Calculated properties

## Sr3Ti2SnO9 (space group No. 164), ε_[11-20] = -3.6%, uniaxial
DD-RSH-CAM results
theoretical direct gap Eg,dir: 5.666 eV

## ZnAl2GeN4 (space group No. 6)
r²SCANh results
theoretical direct gap Eg,dir: 2.853 eV

## Ga6AlAsSb6 (space group Imm2), -0.5% uniaxial strain along [100]
HISS+SOC results
theoretical direct gap Eg,dir: 1.180 eV
total energy per atom referenced to zero strain: 0.226 meV/atom
uniaxial stress σ (positive in tension): -0.529 GPa

## MgHgS2 (space group No. 166), under 6 GPa
QSGW results
theoretical direct gap Eg,dir: 3.510 eV

## NaNCO (space group Cmcm)
evGW0@r²SCAN results
theoretical direct gap Eg,dir: 8.821 eV

## tetragonal silver indium sulfide
optB88-vdW results
theoretical direct gap Eg,dir: 0.216 eV
experiment: band gap = 1.9 eV (chalcopyrite, direct, at unspecified low temperature, electroreflectance)

## Ca2ZrSnN4 (space group P2/m), at 4 GPa
DFT (LDA) results
theoretical direct gap Eg,dir: 1.031 eV

## Mg5SSe4 (space group No. 71), ε_[010] = +2.4%, uniaxial
DFT-HSE06 results
theoretical direct gap Eg,dir: 2.802 eV

## ZrSnTe4 (space group I-4), on the lattice of TiSnTe4
DFT-HSE06 results
theoretical direct gap Eg,dir: 1.196 eV

## Be2SnZn2Se5 (space group No. 44)
HISS results
theoretical direct gap Eg,dir: 1.431 eV

## orthorhombic MgSiN2 (space group Pna21), +2.25% biaxial strain in the (100) plane, other dimensions held
DFT-PBEsol results
theoretical direct gap Eg,dir: 4.040 eV
experiment: MgSiN2 (Pna21): smallest direct gap = 6.35 eV (film, optical transmittance)

## In2GaAlS4 (space group No. 82)
DD-RSH-CAM+SOC results
theoretical direct gap Eg,dir: 2.599 eV